GGA-PBEsol gives Pd6PtCo7 (space group P4/mmm) a N(E) within ~0.4 eV of EF of 1.224 states/eV per atom, a spin polarization near the Fermi level of -71.60 % and a max. atomic spin moment ms of 1.884 μ_B.
GFN1-xTB (tight binding) predicts that B6N5P (space group P-6m2) (under 8 GPa pressure) (remark: doubtful: it relaxed to a cell whose proportions differ from the given one's by over 8%) has an atomic volume of 8.8 Å³/atom.
GGA-PBEsol gives KNbO3 (space group Amm2) (started as Pm) (remark: doubtful: it includes the strain energy of another functional's geometry) an energy relative to the R3m phase of 0.51 meV atom⁻¹.
rev-vdW-DF2 predicts that AlB2P3 (space group Cmcm) has a theoretical electronic band gap of 0.53 eV.
optB88-vdW gives HfIn2MgO6 (space group P-3m1) (+1.5% uniaxial strain parallel to [11-20]) an electron effective mass of 0.31 m_e.
Measurements on InCo3N (Pm-3m) find a = 3.854 Å (powder diffraction). GGA-PBEsol gives InCo3N (space group Pm-3m) (FM ordering) a unit-cell edge length a of 3.791 Å, a theoretical density of 9.312 g/cm3 and a mean NN distance of 2.053 Å.
EAM (force field) predicts that Ni6PtFe (space group Cmcm) has an atomic volume of 11.1 Å³/atom.
MACE-MPA-0 (machine-learned potential) gives SnZr5N8 (space group R-3m) a ΔHf of -1.15 eV atom⁻¹.
MACE-MPA-0+D3(BJ) (machine-learned potential) gives Cd3SiO5 (space group P4/nmm) (+1% biaxial strain in the (001) plane) an E_strain of 0.963 meV atom⁻¹ and a half-trace of the in-plane stress tensor (compression negative) of 1.151 GPa.
GGA-PBE predicts that Mg3CdZn2O6 (space group P3m1) has a ΔHf of -1.96 eV atom⁻¹.
HSE06@PBE gives T2-Al2MgC2 ((0001) in-plane biaxial strain of +1.2%) a theoretical electronic band gap of 2.45 eV.
In the lab, unstrained Cu3NbS4 (P-43m) shows a highest zone-centre phonon of 440 cm⁻¹ (infrared reflectivity). DFT-LDA predicts that sulvanite Cu3NbS4 (space group P-43m) (+2% uniaxial strain along [001]) (remark: without LO-TO splitting) has a highest-frequency Γ mode without LO–TO splitting of 442 1/cm.
HSE03 gives Ti2CaBaO6 (space group Pmm2) (+3% uniaxial strain parallel to [010]) a theoretical direct gap Eg,dir of 3.350 eV.
PBE+D3(BJ) predicts that SnPbO2 (space group P4mm) (-3% biaxial strain in the (001) plane) has an E_strain of 16.57 meV atom⁻¹ and a half-trace of the in-plane stress tensor (compression negative) of -4.790 GPa.
MACE-MPA-0 (machine-learned potential) predicts that AgLiS (space group P4/nmm) has an elastic constant C44 of 3.83 GPa, a Poisson's ratio (Hill) of 0.417, a vL (polycrystal) of 3.643 km/s, a transverse elastic wave velocity in the polycrystal of 1.373 km/s and a Debye temperature (elastic) of 182.3 K.
RPBE gives Ni2SeS (space group P-6m2) a Fermi velocity averaged over the Fermi surface of 3.577 10⁵ m/s.
In the lab, unstrained CdCsBr3 (P63/mmc) shows an optical gap of 4.1 eV (experimental value quoted from earlier work). GGA-PBEsol gives CdCsBr3 (space group Pm-3m) (keeping the CsPbBr3 lattice) a theoretical electronic band gap of 0.22 eV.
Experiment gives Fe (Im-3m) a bulk modulus of 168 GPa. r²SCAN predicts that Fe (space group Fm-3m) (remark: doubtful) has a K0 of 315 GPa.
RPBE predicts that a sheet of MoTe2 has a theoretical electronic band gap of 1.02 eV.
GGA-PBE predicts that InBSb2 (space group P3m1) has an elastic constant C13 of 36.62 GPa, an elastic constant C33 of 118.6 GPa, an elastic constant C44 of 22.30 GPa, a Poisson's ratio (Hill) of 0.311, an empirical-model Hv of 3.197 GPa and a vL (polycrystal) of 3.688 km/s.
PBE+D3(BJ) gives SnTiZr2S8 (space group P2/m) (+1.5% uniaxial strain parallel to [100]) a unit-cell edge length a of 6.359 Å, a unit-cell edge length b of 3.567 Å, a cell parameter along the c axis of 11.25 Å, a theoretical density of 3.940 g/cm3, a mean NN distance of 2.514 Å and a shortest Ti–neighbor distance in the first coordination shell of 2.451 Å.
SevenNet-0 (machine-learned potential) gives berlinite-type GaPO4 ((0001) in-plane biaxial strain of -1.2%) an E_strain of 0.812 meV atom⁻¹ and a half-trace of the in-plane stress tensor (compression negative) of -0.800 GPa.
GGA-PBE predicts that CoBN2 (space group P-6m2) (remark: doubtful: the k-mesh, or the interpolation on it, may be too coarse) has a N(E) within ~0.2 eV of EF of 0.396 states/eV per atom and a Fermi velocity averaged over the Fermi surface of 5.444 10⁵ m/s.
LDA+SOC gives WMoSe3Te (space group P3m1) (remark: doubtful: it includes the strain energy of another functional's geometry) a ΔHf of -0.52 eV atom⁻¹.